Calculated properties

| formula | symmetry | system | functional | remark | result | expt. |
|---|---|---|---|---|---|---|
| t-HfO₂(001)/palladium diselenide (001) junction | - | - | r2SCAN+rVV10 with HSE06 band edges | - | band offset CBM(film) − CBM(substrate) 2.23 eV | - |
| AlIrTh | P6̄2m | neutral Th-site vacancy, Th-rich limit | DFT-r2SCAN | ends as Al on Th's site beside a vacancy of Al | ΔM_net 0.0 Bohr magnetons | - |
| PZT 25/75 (Pb₄ZrTi₃O₁₂) | I4mm | Al-for-Zr substitution, Δμ at the growth limit of lowest defect ΔHf | r2SCAN with HSE06 band edges | further charges may be stable | formation energy (EF = Eg/2) -0.13 eV | - |
| glassy Se₃₃.₁S₃₁.₉Sb₁₈Si₁₇ | - | - | DFT-HSE06 | a learned potential made the glass; the network and its density may be an artifact of the potential | theoretical band gap excluding tail states 2.769 eV | - |
| IrK₃LiO₄ | C2/c | - | DFT-r2SCAN | - | magnitude of e²qQ/h at the Ir site 1036 MHz; highest Ir NQR frequency 519 MHz | - |
| glassy O₆₆.₆₇Zr₃₃.₃₃ | - | Cr-for-Zr substitution, mean of the individual site values | DFT-HSE06 | this method failed its lab check; a learned potential made the glass; the carrier often lies away from the defect | (2+/0) CTL above the VBM 1.31 eV; (2+/0) CTL below the CBM 3.90 eV | - |
| Au₄BaSr | P6/mmm | - | DFT-r2SCAN | - | EFG Vzz (Au) 26.1 ×10²¹ V/m²; asymmetry parameter of the electric field gradient at Au 0.00; magnitude of e²qQ/h at the Au site 345 MHz; highest Au NQR frequency 172 MHz | - |
| Sr2IrAu3Ge4 | P-4m2 | - | DFT-r2SCAN | - | EFG Vzz (Ir) -3.98 ×10²¹ V/m²; asymmetry parameter of the electric field gradient at Ir 0.00 | - |
| AuGa₂Ir₂ | P4/mbm | - | DFT-r2SCAN | - | EFG Vzz (Ir) -10.8 ×10²¹ V/m²; asymmetry parameter of the electric field gradient at Ir 0.79; magnitude of e²qQ/h at the Ir site 213 MHz; highest Ir NQR frequency 117 MHz; EFG Vzz (Au) 11.0 ×10²¹ V/m²; asymmetry parameter of the electric field gradient at Au 0.00 | - |
| amorphous W80La20 | - | - | DFT-r2SCAN | a learned potential made the glass; the density missed its lab check | mean coordination by solid-angle shells 12.283; mean bond length by solid-angle shells 3.046 Å | - |
| La₄Rh₃ on AlGaSb₂(110) | - | - | r2SCAN with HSE06 band edges | this method failed its lab check | Schottky barrier to the conduction band 0.32 eV; Schottky barrier to the valence band 0.53 eV | - |
| NiPtV | Pmmm | - | r2SCAN+SOC | - | MAE per unit volume 0.096 MJ/m³; MCA energy 0.046 meV per magnetic atom | - |
| beta-silver tetraiodomercurate | - | - | GW (G₀W₀@r2SCAN) | - | theoretical smallest valence-to-conduction band separation at the same k-point 2.76 eV; theoretical electronic band gap Eg with SOC included 2.52 eV; theoretical smallest same-k valence-to-conduction gap with SOC 2.52 eV | Ag2HgI4 (I-4): band gap 2.45 eV (nanostructure, diffuse reflectance) |
| AuCu₄Mn | F4̄3m | - | r2SCAN+SOC | - | orbital moment of Mn for c-axis magnetisation 0.005 Bohr magnetons; orbital moment of Au for c-axis magnetisation 0.018 Bohr magnetons; orbital moment per Mn atom (M ∥ a) 0.006 Bohr magnetons | - |
| Ge₂IrRh | P2₁/m | - | DFT-r2SCAN | - | EFG Vzz (Ir) 21.2 ×10²¹ V/m²; asymmetry parameter of the electric field gradient at Ir 0.34; magnitude of e²qQ/h at the Ir site 418 MHz; highest Ir NQR frequency 213 MHz | - |
| CaB4S7 | Pmn21 | interstitial B | DFT-HSE06 | further charges may be stable | (3+/2+) CTL above the VBM 0.71 eV; (3+/2+) CTL below the CBM 3.07 eV; (2+/+) CTL above the VBM 1.79 eV; (2+/+) CTL below the CBM 1.98 eV; (+/-) CTL above the VBM 2.12 eV; (+/-) CTL below the CBM 1.66 eV | - |
| AuO₂Sr | Pmma | gold-197 Mössbauer spectra | DFT-r2SCAN | - | ΔEQ(Au) 3.50 mm/s; EFG Vzz (Au) 30.3 ×10²¹ V/m²; asymmetry parameter of the electric field gradient at Au 0.76 | - |
| magnesium germanium nitride (MgGeN₂) | Cm | - | DFT-r2SCAN | - | N a-axis RMS displacement at 298 K 0.067 Å; b-axis RMS displacement of N at 298 K 0.067 Å; root mean square atomic displacement (N, ∥ c, 298 K) 0.065 Å | - |
| MgCdO2 | Cm | O vacancy, site 2a at 0.31 0 0.46, in the growth that favours it most | r2SCAN with HSE06 band edges | further charges may be stable | charge-state 0 formation energy (EF at the VB maximum) 0.63 eV | - |
| Ta4Cr3Fe | Pmmm | - | DFT-r2SCAN | - | Curie–Weiss temperature 309 K | - |
| Hf₃N₂O₃ | Cmcm | Cl-for-O substitution, at (0, 0.04, 0.12), Wyckoff 8f, defect E_form minimized over allowed chemical potentials | r2SCAN with HSE06 band edges | - | charge-state +1 formation energy (EF at the VB maximum) -0.97 eV; charge-state 0 formation energy (EF at the VB maximum) 2.54 eV; charge-state -1 formation energy (EF at the VB maximum) 6.25 eV | - |
| Ti4PtBi2 | I4/mcm | - | DFT-r2SCAN | - | TC 233 K; MFA critical temperature Tc 402 K; Curie–Weiss temperature 402 K; spin-wave stiffness 153 meV Å²; exchange stiffness 1.7 pJ/m | - |
| CeCuSn | P6₃/mmc | - | DFT-r2SCAN | - | interband part of Im ε(ω) at a photon energy of 0.5 eV 13; interband part of Im ε(ω) at a photon energy of 0.75 eV 13; interband part of Im ε(ω) at a photon energy of 1 eV 40; interband part of Im ε(ω) at a photon energy of 1.25 eV 32; interband part of Im ε(ω) at a photon energy of 1.5 eV 27; interband part of Im ε(ω) at a photon energy of 2 eV 14 | - |
| beta-MnO2 | P42/mnm | at 300 K | r2SCAN+U | - | κ_lat (a axis) 48 W/m-K; lattice thermal conductivity along the b axis 48 W/m-K | MnO2 (α, I4/m): thermal conductivity 0.65 W/(m K) (300 K, n-type, hydrothermally synthesized sample) |